Calculated properties

Compound; Symmetry; System; Theory; Remark; Result; experiment
N5 Sc4 Y1; C2/m; -; GGA-PBEsol; -; "a-axis length 10.67 Å; b 3.216 Å; lattice parameter c 7.892 Å; ρ 4.773 g/cm^3; mean nearest-neighbour distance 2.216 Å; conventional unit cell angle β 119.5 deg"; -
hcp Ni; -; (0001) slab, 4.0 Å slab; ADP (force field); -; specific surface energy 1.9 J/m2; Ni (Fm-3m): mean surface energy = 1.86 J/m²
Bi1 In1; P4/nmm; (100) slab, 14.7 Å slab; RPBE; doubtful; DOS near E_F (about ±0.2 eV) 0.379 states/eV per atom; -
B20 CoSi; -; -; PET-MAD-S 1.6 (machine-learned potential); -; mean atomic volume 10 A^3/atom; -
Ba2ZrSnO6; Fm-3m; neutral Sn vacancy, 40-atom cell; LAK; doubtful: the moment doesn't fit the electron count, so bands are partly filled on this k-mesh; "total magnetic moment per cell 3.334 μB; maximum local spin moment 0.468 μB"; -
Cd1 P2 Sn1; P3m1; (11-20) slab, 4.1 Å slab; GGA-PBEsol; -; electron affinity χ 4.0 eV; Cd1 P2 Sn1 (chalcopyrite, I-42d): electron affinity = 4.41 eV
B2 BeCo; -; -; WC; -; "DOS near E_F (about ±0.4 eV) 0.900 states/eV per atom; electron spin polarization in an energy window around E_F -33.48 %; maximum local spin moment 0.330 μB"; -
O5 Sc2 Sn1; -; (001)-cut slab, ~10 Å thick, indexed on the ordered crystal's axes, outermost O replaced by Se; HSE; -; electron affinity χ 5.1 eV; -
B2NP; P3m1; neutral B vacancy (4-fold site), 36-atom cell, from the pure elements; PET-OMat-S (machine-learned potential); -; defect formation energy 1.2 eV; -
spinel ZnAl2S4; -; -; GGA-PBEsol; -; formation energy per atom -1.1 eV/atom; -
Cd1 Mo1 O6 Si1; P312; neutral missing oxygen atom, calculated in a cell of 27 atoms; GGA-PBEsol; -; maximum host-atom displacement Δr_max 0.427 Å; -
ordered PbSn2Se1.5Te1.5; P2/m; neutral selenium on the lead site (next to 4 Se and 2 Te), supercell size: 24 atoms, reference: pure elements; GGA-PBE; -; defect formation energy 2.0 eV; -
C1 Si3; R3m; (11-20) slab, 10.0 Å slab; Tersoff (force field); -; specific surface energy 1.1 J/m2; -
Au2Ag; P-3m1; -; LDA; doubtful: it includes the strain energy of another functional's geometry; formation energy per atom 0.0 eV/atom; -
15R-ZnS; R3m; Ga substituting for Zn (site 4 of 5), 1 in 20; PBE0; doubtful; "calculated maximum gap around the Fermi energy 2.444 eV; total magnetic moment per cell 0.500 μB; maximum local spin moment 0.124 μB"; undoped ZnS (F-43m): band gap = 3.7 eV (295 K, optical transmission)
ordered Hf0.5Zr0.5O2; P21/m; -; HSE06@PBE; -; calculated direct band gap 6.308 eV; -
O5 Ta2; Cmmm; (010) slab, 6.5 Å slab; PW91; -; calculated band gap 1.8 eV; bulk O5 Ta2 (phase not stated): band gap = 3.9 eV
C14 TaCo2; -; (10-10) slab, 8.3 Å slab; EAM (force field); -; specific surface energy 2.3 J/m2; -
ordered Sn0.25Si0.75; P3m1; -; HSE; -; calculated band gap 0.5 eV; -
willemite-II Si3N4; -; neutral lithium interstitial, 28-atom supercell, N-rich conditions; MACE-MPA-0 (machine-learned potential); -; defect formation energy 2.0 eV; -
cubic Li2S; -; (111) slab, 9.9 Å slab; GGA-PBEsol; -; electron affinity χ 1.1 eV; -
IrGe; Pnma; (010) surface, 3.6 Å film; WC; doubtful: it includes the strain energy of another functional's geometry; specific surface energy 1.4 J/m2; -
ordered Cd0.2Hg0.8Te; R3m; (11-20) slab, 4.6 Å slab; LDA; -; IP 5.3 eV; -
ordered Hf0.5Zr0.5Si0.75Ge0.25O4; P-4m2; -; GGA-PBEsol; -; formation energy referenced to the I-4m2 phases of HfZrSi2O8 and HfZrGe2O8 4.581 meV atom⁻¹; -
ScAlN2; R-3m; (11-20) surface, 7.6 Å film; MACE-MPA-0 (machine-learned potential); -; specific surface energy 2.4 J/m2; -
As2 Sr1 Zn2; P-3m1; (11-20) slab, 8.5 Å slab; CHGNet 0.3.0 (machine-learned potential); -; specific surface energy 0.3 J/m2; -
C1 Hf2 N1; R-3m; (11-20) slab, 6.4 Å slab; GGA-PBEsol; -; "mean nearest-neighbour distance 2.131 Å; film thickness (nucleus to nucleus) 4.798 Å; minimum interatomic distance 2.116 Å"; -
Hf3N4; I41/amd; In substituting for Hf (4-fold site), 1 in 12; LAK; doubtful: the moment doesn't fit the electron count, so bands are partly filled on this k-mesh; "total magnetic moment per cell 0.878 μB; maximum local spin moment 0.063 μB"; -
B1 ZnO; -; (001) slab, 8.5 Å slab; GGA-PBE; -; IP 5.2 eV; ZnO (P63mc): ionisation energy = 7.4 eV
As4 Cd1 Ga4 S1; R3m; (11-20) slab, 6.0 Å slab; GGA-PBEsol; -; IP 5.2 eV; -
C2 Hf2 N1 Zr1; P2/m; -; PET-OMat-S (machine-learned potential); -; "G_VRH 170.5 GPa; Hill-averaged Young's modulus 412.4 GPa; ω_max(Γ) of the simulation cell 636.1 cm^-1; formation energy referenced to the P2/m phases of Hf2ZrN3 and Hf2ZrC3 -62.75 meV atom⁻¹; Voigt-Reuss-Hill Poisson ratio ν_VRH 0.209; longitudinal sound speed in the polycrystalline material 6.543 km/s"; -
ordered In0.8Al0.2P0.6As0.4; R3m; (11-20) slab, 6.2 Å slab; r2SCAN+rVV10; -; electron affinity χ 4.6 eV; -